ZrTaTi₂Si₄ (space group Cmmm, #65), under biaxial strain of -0.75% in the (001) plane by PBEsol -> volume 15.3 Å³/atom
NbW₃Se₈ (space group Pm, #6) by r2SCAN+D3(BJ) -> volume 21.1 Å³/atom
δ-TaN (space group Fm-3m) by PET-OMat-S (machine-learned potential) -> volume 10.8 Å³/atom; vs experiment: TaN (P6/mmm): volume = 11.31 Å³/atom (diffraction)
B4N3P (space group P-6m2) by GFN1-xTB (tight binding) (remark: doubtful: it relaxed to a cell whose proportions differ from the given one's by over 8%) -> volume 10.5 Å³/atom
TiCoAl₂ (space group Fm3̄m, #225) by MACE-MPA-0 (machine-learned potential) -> volume 13.7 Å³/atom
Na₂O (sodium monoxide) (space group Pn3̄m, #224) by LDA -> volume 19.8 Å³/atom; vs experiment: Na2O (Fm-3m): volume = 14.25 Å³/atom (diffraction)
LiBaF₃ (barium lithium fluoride) (space group Pm3̄m, #221) by AM05 -> volume 12.7 Å³/atom
Co₂Ni₃Si₁₀ (space group I4/mmm, #139), under biaxial strain of -2.25% in the (001) plane by PBE -> volume 12.8 Å³/atom
W₄GaAlC₂ (space group P6̄m2, #187), +0.5% strain applied along the [0001] axis by PBEsol -> volume 13.1 Å³/atom
zinc orthosilicate-II by MACE-MPA-0+D3(BJ) (machine-learned potential) -> volume 11.6 Å³/atom; vs experiment: Zn2SiO4 (R-3): volume = 12.52 Å³/atom (diffraction)
LaB12Pb (space group P4/mmm) by PBEsol -> volume 10.3 Å³/atom
ordered Hf₀.₅Zr₀.₅Se₂ (space group Pc, #7) by PBEsol -> volume 22.5 Å³/atom
HfZrMo₂N₄ (space group Pmm2, #25), Pmm2 configuration, 62% heteroatomic pairs by PBEsol -> volume 10.6 Å³/atom
Sc₂InGaO₆ (space group R3, #146) by PBEsol -> volume 11.3 Å³/atom
Cs3NbO8 (space group I-42m) by MACE-MPA-0 (machine-learned potential) -> volume 20.0 Å³/atom
ThNi4Al8 (space group I4/mmm) by PBEsol -> volume 14.5 Å³/atom
NaLiO (space group P6₃/mmc, #194) by PBE -> volume 10.9 Å³/atom
Ga₆Al₂TeSe₇ (space group P3m1, #156), under biaxial strain of +1% in the (101̄0) plane by PBE+D3(BJ) -> volume 25.6 Å³/atom
TaVO5 (space group P21/m), -1.5% biaxial strain in the (010) plane by PET-OMat-S (machine-learned potential) -> volume 13.1 Å³/atom; vs experiment: unstrained TaVO5 (Pnma): volume = 16.19 Å³/atom (diffraction)
VHfCN (space group R3m), +1% uniaxial strain along [1-100] by PET-OMat-S (machine-learned potential) -> volume 10.6 Å³/atom
HfZrN2 (space group P-1) by PBE -> volume 11.9 Å³/atom
FeCo2Te4 (space group C2/m), at 2.5 GPa by MACE-MPA-0 (machine-learned potential) -> volume 19.4 Å³/atom
GeSnSi₄N₈ (space group P1, #1), -1.2% strain applied along the [100] axis by SevenNet-l3i5 (machine-learned potential) -> volume 10.9 Å³/atom
ZrCrN2 (space group P-6) by SevenNet-l3i5 (machine-learned potential) -> volume 11.0 Å³/atom
YAl₂N₃ (space group Cmc2₁, #36), +2% strain applied along the [010] axis by SevenNet-0+D3(BJ) (machine-learned potential) -> volume 12.4 Å³/atom
AlN (space group F-43m), +1.5% biaxial strain in the (111) plane by PBE -> volume 10.9 Å³/atom; vs experiment: unstrained AlN (P63mc): volume = 10.43 Å³/atom (diffraction)
Ba₃Ti₂SnO₉ (space group Cmmm, #65) by PBE -> volume 13.5 Å³/atom
SnGeS₂Se₂ (space group P2/m, #10) by rev-vdW-DF2 -> volume 23.7 Å³/atom
zinc-blende Si₀.₅Ge₀.₅ by MS2 -> volume 21.4 Å³/atom
SrCaSn₂O₆ (space group Fm3̄m, #225) by PET-OMAD-S (machine-learned potential) -> volume 13.2 Å³/atom
β-strontium carbodiimide by optB88-vdW -> volume 17.4 Å³/atom; vs experiment: volume = 17.12 Å³/atom (293 K, diffraction)
AlBNAs (space group P6̄m2, #187) by optB88-vdW -> volume 17.4 Å³/atom